Calculations on monoclinic cesium vanadium bromide (CsVBr6) [C2/m] with PET-OMat-S (machine-learned potential) (remark: without LO-TO splitting) yield a highest zone-center phonon of 231 cm⁻¹.
With r2SCAN, we obtain for Fr2TlGaCl6 [Fm-3m] (on the lattice of Fr2TlInCl6) (remark: without LO-TO splitting) a highest zone-center phonon of 269 cm⁻¹.
Calculations on orthorhombic Ag1 Cu2 P1 S4 [Pmn2_1] (-0.8% biaxial strain parallel to (001)) with PBEsol (remark: without LO-TO splitting) yield a highest zone-center phonon of 499 cm⁻¹.
Calculations on monoclinic ordered TiS0.5Se1.5 [Pm] (+3% strain along the [100] axis, no transverse cell relaxation) with rVV10 (remark: without LO-TO splitting) yield a highest zone-center phonon of 326 cm⁻¹.
Calculations on rhombohedral intermetallic BaPdCdGa [R3m] (uniaxial strain ε = +1% along [0001]) with HSE06 (remark: without LO-TO splitting) yield a highest zone-center phonon of 161 cm⁻¹.
With PET-OMat-S (machine-learned potential), we obtain for cubic intermetallic Ti2MoRu [Fm-3m] (remark: without LO-TO splitting) a highest zone-center phonon of 258 cm⁻¹.
Calculations on orthorhombic magnesium titanium oxide (MgTiO3) [Cmcm] (constrained to the MgGeO3 lattice) with r2SCAN (remark: without LO-TO splitting) yield a highest zone-center phonon of 788 cm⁻¹. Experimentally, unstrained MgTiO3 (R-3) has a highest zone-centre phonon of 714 cm⁻¹ (powder, 293 K, Raman spectroscopy).
Calculations on trigonal barium strontium tantalum oxide (Ba3SrTa2O9) [P-3m1] (+2% biaxial strain parallel to (0001)) with PBEsol (remark: without LO-TO splitting) yield a highest zone-center phonon of 819 cm⁻¹.
Calculations on rhombohedral calcium lead telluride (CaPbTe2) [R-3m] with PBEsol (remark: without LO-TO splitting) yield a highest zone-center phonon of 176 cm⁻¹.
With PET-OMat-S (machine-learned potential), we obtain for tetragonal ordered Ta0.5Nb0.5Au [P4/mmm] (remark: without LO-TO splitting) a highest zone-center phonon of 177 cm⁻¹.
Calculations on cubic intermetallic LaZn [Pm-3m] (constrained to the LuZn lattice) with r2SCAN (remark: without LO-TO splitting) yield a highest zone-center phonon of 175 cm⁻¹.
Calculations on orthorhombic ordered In0.75Al0.25As0.5Sb0.5 [Cmm2] (uniaxial strain ε = +0.5% along [010]) with HSE06 (remark: without LO-TO splitting) yield a highest zone-center phonon of 311 cm⁻¹.
With PBEsol, we obtain for Sr2ZnCd3Sn2Si2 [C2] (on the lattice of Sr2ZnCd3Ge2Si2) (remark: without LO-TO splitting) a highest zone-center phonon of 367 cm⁻¹.
Calculations on tetragonal potassium tantalum oxide (K3TaO8) [I-42m] with PBEsol (remark: without LO-TO splitting) yield a highest zone-center phonon of 903 cm⁻¹. As measured, K3TaO8 (I-42m) has a highest zone-centre phonon of 833 cm⁻¹ (powder, room-temperature Raman).
Calculations on cubic lithium silver telluride (LiAgTe) [F-43m] with PBEsol (remark: without LO-TO splitting) yield a highest zone-center phonon of 208 cm⁻¹.
Calculations on In4AlPAs4 [R3m] (-3% uniaxial strain along [11-20]) with PBEsol (remark: without LO-TO splitting) yield a highest zone-center phonon of 355 cm⁻¹.